{"formula": "Li2CdBr4", "sg": "P-42m", "xc": "GGA-PBEsol", "compression modulus [GPa]": 13}
{"formula": "HfZrRu2Sn2", "sg": "P-4m2, No. 115", "xc": "PET-OMAD-S (machine-learned potential)", "compression modulus [GPa]": 130}
{"formula": "MoNb2Ru3", "sg": "P4/mmm, No. 123", "xc": "GGA-PBEsol", "compression modulus [GPa]": 264}
{"formula": "HfGeO4 (hafnium germanate)", "sg": "P21212, No. 18", "xc": "PET-OMat-S (machine-learned potential)", "compression modulus [GPa]": 199, "experimental value": "HfGeO4 (I41/a): bulk modulus = 242 GPa"}
{"formula": "Ge4Se3Te", "sg": "Cmmm", "xc": "SevenNet-l3i5 (machine-learned potential)", "compression modulus [GPa]": 53, "experimental value": "Ge4Se3Te (alloy, P63mc): bulk modulus = 20 GPa (synchrotron powder XRD in a diamond anvil cell)"}
{"formula": "Ge3Si7", "sg": "Imm2, No. 44", "xc": "GGA-PBEsol", "compression modulus [GPa]": 86}
{"formula": "K2Mg2AsP", "sg": "P21/m, No. 11", "case": "2 + 2 superlattice", "xc": "GGA-PBEsol", "compression modulus [GPa]": 30}
{"formula": "PbTa2O6 (lead metatantalate)", "sg": "P4/mmm, No. 123", "xc": "GGA-PBEsol", "compression modulus [GPa]": 216}
{"formula": "K3Tl2InI6", "sg": "Cm, No. 8", "xc": "GGA-PBEsol", "compression modulus [GPa]": 15}
{"formula": "LaZn4Si3", "sg": "P4/mmm, No. 123", "xc": "PET-OMat-S (machine-learned potential)", "compression modulus [GPa]": 78}
{"formula": "ScIn2N3", "sg": "Immm", "xc": "GGA-PBEsol", "compression modulus [GPa]": 189}
{"formula": "Sc3TiRh2", "sg": "P4mm", "xc": "GGA-PBEsol", "compression modulus [GPa]": 98}
{"formula": "BeZnCd2SeTe3", "sg": "Amm2, No. 38", "xc": "HISS+SOC", "compression modulus [GPa]": 52}
{"formula": "MnReAl10", "sg": "Imm2, No. 44", "xc": "PET-OMat-S (machine-learned potential)", "compression modulus [GPa]": 125}
{"formula": "LaSc2In3", "sg": "P4/mmm, No. 123", "xc": "r²SCAN", "compression modulus [GPa]": 63}
{"formula": "Cu2GaBTe3Se", "sg": "P1", "xc": "GGA-PBEsol", "compression modulus [GPa]": 69}
{"formula": "Cd3ZnS2Te2", "sg": "R3m, No. 160", "xc": "Stillinger-Weber (force field)", "compression modulus [GPa]": 54}
{"formula": "La2PSe", "sg": "P4/mmm, No. 123", "xc": "PET-OMat-S (machine-learned potential)", "compression modulus [GPa]": 71}
{"formula": "Hf4SeS", "sg": "P-6m2, No. 187", "xc": "PET-MAD-S 1.6 (machine-learned potential)", "compression modulus [GPa]": 110}
{"formula": "Hf5NbAu2", "sg": "P-4m2", "xc": "PET-OMAD-S (machine-learned potential)", "compression modulus [GPa]": 136}
{"formula": "Be3MgS2Se2", "sg": "R3m, No. 160", "xc": "GGA-PBEsol", "compression modulus [GPa]": 74}
{"formula": "In3Al2As4Sb", "sg": "R3m, No. 160", "xc": "PET-MAD-S 1.6 (machine-learned potential)", "compression modulus [GPa]": 58}
{"formula": "CoTaO3", "sg": "R-3, No. 148", "xc": "PET-OMat-S (machine-learned potential)", "compression modulus [GPa]": 126}
{"formula": "Eu2Ag6AlGa3", "sg": "P-6m2, No. 187", "xc": "GGA-PBEsol", "compression modulus [GPa]": 80}
{"formula": "Zr5TiSn2", "sg": "I4/mmm, No. 139", "xc": "HSE", "compression modulus [GPa]": 108}
{"formula": "Zn4SSe2Te", "sg": "Amm2, No. 38", "xc": "PET-OMat-S+D3(BJ) (machine-learned potential)", "compression modulus [GPa]": 60}
{"formula": "Cd3SbBrCl2", "sg": "Pm", "xc": "GGA-PBEsol", "compression modulus [GPa]": 14}
{"formula": "Sr4MgTe5", "sg": "I4/mmm, No. 139", "xc": "PET-OMat-S (machine-learned potential)", "compression modulus [GPa]": 33}
{"formula": "FeAu2Cu", "sg": "P4/mmm", "xc": "EAM (force field)", "compression modulus [GPa]": 146}
{"formula": "Mg3Zn3S5Se", "sg": "P3m1, No. 156", "xc": "GGA-PBEsol", "compression modulus [GPa]": 64}
{"formula": "MgBeSbH", "sg": "P3m1", "xc": "MACE-MPA-0 (machine-learned potential)", "compression modulus [GPa]": 54}
{"formula": "In6Te3Se2S", "sg": "P1, No. 1", "xc": "HSE06+D3(BJ)", "remark": "doubtful: it relaxed to a cell whose proportions differ from the given one's by over 8%", "compression modulus [GPa]": 36}